DFT results

When orthorhombic Zn2AgMgTe4 in Ama2 is calculated with PBEsol, the V/N is 30 Å^3/atom.

When triclinic Cd4ZnS4Se in P1 is calculated with Stillinger-Weber (force field), the V/N is 24 Å^3/atom.

We ran PBEsol on triclinic PtLi3NaO4 in P1 (ordered, space group Cm, 38% unlike pairs) and found that its V/N is 11 Å^3/atom.

Experimentally, unstrained Lu2O3 (I213) has a volume of 14.02 Å³/atom (diffraction). We ran PET-MAD-S 1.6+D3(BJ) (machine-learned potential) on orthorhombic lutetium sesquioxide (Lu2O3) in Cmcm (biaxial ε∥ = -1%, (010) plane) and found that its V/N is 12 Å^3/atom.